Calculated properties

Task: estimate the HSE06+BSE result for B4CO4 (space group I-4) (at 5 GPa).
Answer: RI at 589 nm (incl. excitons) 1.952

Q: What does HSE06+BSE give for KFrI2 (space group R-3m)?
A: The RI at 589 nm (incl. excitons) is 1.942.

Q: What does HSE06+BSE give for K2NiF4-type barium orthostannate (-1% uniaxial strain along [110])?
A: The RI at 589 nm (incl. excitons) is 2.136.

Task: estimate the HSE06+BSE result for CdAl2S4 (space group I-4) (on the lattice of CdAl2Se4).
Answer: RI at 589 nm (incl. excitons) 2.398

Q: What does HSE06+BSE give for Al2MgGeN4 (space group I-42m) (+3% biaxial strain in the (100) plane, other dimensions held)?
A: The RI at 589 nm (incl. excitons) is 2.339.

Q: What does HSE06+BSE give for Zn2Mg3O5 (space group Immm) (at 2 GPa)?
A: The RI at 589 nm (incl. excitons) is 1.953.

Task: estimate the HSE06+BSE result for c-boron phosphide (+3% shear strain between [001] and [110]).
Answer: RI at 589 nm (incl. excitons) 3.222
When unstrained BP (F-43m) is measured, the refractive index is 3 (at 632.8 nm, 298 K, Brewster angle).

Q: What does HSE06+BSE give for ZrCaGe2O7 (space group C2)?
A: The RI at 589 nm (incl. excitons) is 1.962.

Task: estimate the HSE06+BSE result for Sr2SeH2 (space group I4/mmm).
Answer: RI at 589 nm (incl. excitons) 2.462

Task: estimate the HSE06+BSE result for SrHfO3 (strontium hafnate) (space group Cmcm).
Answer: RI at 589 nm (incl. excitons) 2.108

Task: estimate the HSE06+BSE result for La4Ba2SO7 (space group R3m) (+4.5% biaxial strain in the (0001) plane).
Answer: RI at 589 nm (incl. excitons) 2.121

Q: What does HSE06+BSE give for LaBa2SbO6 (space group Fm-3m) (on the lattice of Ba2YSbO6)?
A: The RI at 589 nm (incl. excitons) is 2.087.

Task: estimate the HSE06+BSE result for RbAgSc2S4 (space group P-6m2) (on the lattice of RbKSc2S4).
Answer: RI at 589 nm (incl. excitons) 2.800

Task: estimate the HSE06+BSE result for LuBa2PO6 (space group Fm-3m).
Answer: RI at 589 nm (incl. excitons) 2.067

Q: What does HSE06+BSE give for HfGeO4 (hafnium germanate) (space group I41/amd)?
A: The RI at 589 nm (incl. excitons) is 2.055.

Task: estimate the HSE06+BSE result for LuKO2 (space group P63/mmc).
Answer: RI at 589 nm (incl. excitons) 1.974

Q: What does HSE06+BSE give for TlCaSeBr (space group R3m)?
A: The RI at 589 nm (incl. excitons) is 2.601.

Q: What does G0W0+BSE give for SnSiO4 (space group Cmmm) (-1.5% biaxial strain in the (001) plane)?
A: The RI at 589 nm (incl. excitons) is 1.879.

Task: estimate the G0W0+BSE result for rhombohedral lanthanum aluminate (+2.25% shear strain between [1-100] and [11-20]).
Answer: RI at 589 nm (incl. excitons) 2.122
As measured, unstrained LaAlO3 (R-3c) has a refractive index of 2 (at 1240 nm, spectroscopic ellipsometry).

Task: estimate the HSE06+BSE result for ZnBeS2 (space group R3m) (+1.6% biaxial strain in the (0001) plane).
Answer: RI at 589 nm (incl. excitons) 2.517

Q: What does HSE06+BSE give for B1 magnesium oxide (+3.6% biaxial strain in the (110) plane, other dimensions held)?
A: The RI at 589 nm (incl. excitons) is 1.886.
Measurements on unstrained MgO (Fm-3m) find a refractive index of 1.74 (at 589 nm).

Q: What does G0W0+BSE give for AlInScN3 (space group P3m1)?
A: The RI at 589 nm (incl. excitons) is 2.852.

Task: estimate the G0W0+BSE result for Hf2In2O7 (space group C2/m).
Answer: RI at 589 nm (incl. excitons) 2.057

Task: estimate the HSE06+BSE result for TlKI2 (space group R3m).
Answer: RI at 589 nm (incl. excitons) 2.315